Calculated properties

Within LDA, wurtzite zinc telluride is found to have a me* of 0.09 m0. As measured, ZnTe (F-43m) has an electron mass of 0.13 m_e.
Within WC, K2NbS4V (P-6m2) (remark: doubtful: the gap is so narrow that the bands may be inverted) is found to have a me* of 0.88 m0.
Within r2SCAN-L, GeMoN4Na2 (I-4) is found to have a me* of 0.67 m0.
Ca2CuGaTe4 (I-42m) was studied in vdW-DF-cx, where its me* equals 0.17 m0.
Within r2SCAN+rVV10, C20H18 (C2) (+3.6% biaxial strain parallel to (001), zero out-of-plane strain) is found to have a me* of 3.99 m0.
Within mBJ, Pb2BiNbO6 (R3) is found to have a me* of 1.55 m0.
AlAs2In5P4 (P1) (+1% (010) biaxial strain) was studied in PBEsol, where its me* equals 0.05 m0.
Ga2O7Si2 (C2/m) was studied in TASK, where its me* equals 0.45 m0.
Within MVS, PPbRb (P63mc) (at the lattice parameters of RbPbAs) is found to have a me* of 0.27 m0.
Within LDA, Bi6O8S (R-3) is found to have a me* of 0.37 m0.
CsI5In4 (R-3m) was studied in vdW-DF3-opt2, where its me* equals 0.38 m0.
gamma-NOTa (-0.8% (100) biaxial strain) was studied in PBEsol (remark: doubtful), where its me* equals 0.79 m0.
Within MS1, Rb3TaTe4 (I-43m) (+3.6% (001) biaxial strain) is found to have a me* of 0.90 m0.
Mg2PbSe2Te (Cmc21) was studied in LAK, where its me* equals 0.49 m0.
AlGeO6Ta (P42nm) was studied in PBEsol, where its me* equals 0.71 m0.
Zn2Si2P3As (C2) was studied in PBEsol+D3 (remark: doubtful), where its me* equals 0.34 m0.
Within HSE06, wurtzite magnesium selenide (P63mc) ([11-20] axis strained uniaxially by -0.75%) is found to have a me* of 0.21 m0.
Within rSCAN, Ba2BiO6Ta (Pmm2) (-3% axial strain along [010] at fixed cross-section) (remark: doubtful) is found to have a me* of 1.27 m0.
Within r2SCAN-L, SrB2O4 (Cccm) (on the lattice of CaB2O4) is found to have a me* of 0.97 m0.
C2H8CaN2O4Te2 (P21/c) (under an applied pressure of 8 GPa) was studied in rVV10, where its me* equals 1.60 m0.
Cd4HfO8Si (P2/m) was studied in r2SCAN, where its me* equals 0.24 m0.
Within r2SCAN+D3(BJ), discandium trisulfide (Fddd) (under an applied pressure of 0.5 GPa) (remark: doubtful) is found to have a me* of 0.45 m0.
Within EV93, C4H5N3O2 (P1) (under an applied pressure of 8 GPa) (remark: doubtful) is found to have a me* of 2.22 m0.
K2Au2ZrTe4 (C2) was studied in PBEsol (remark: doubtful: the gap is so narrow that the bands may be inverted), where its me* equals 4.12 m0.